DFT results

* Cu15 Mo8 O32 V1 [P1]: r²SCAN V/N 14 Å³ per atom
* Ba2 Cu1 F20 Zr3 [P1]: r²SCAN V/N 15 Å³ per atom
* Mg8 Sr1 Zn4 [I4/mmm]: r²SCAN V/N 21 Å³ per atom
* CaTeO3 (calcium tellurite) [P21]: r²SCAN V/N 17 Å³ per atom [measured: volume 17.48 Å³/atom (diffraction)]
* Al2 Mg2 Se3 Te2 [P-3m1]: r2SCAN+rVV10 V/N 26 Å³ per atom
* Co1 Ge1 Mn2 [Imm2]: r²SCAN V/N 13 Å³ per atom
* ZrTi2Te [I-4]: r²SCAN V/N 20 Å³ per atom
* C1 F2 Gd1 K1 O3 [Fddd]: r²SCAN V/N 13 Å³ per atom [measured: volume 13.38 Å³/atom (diffraction)]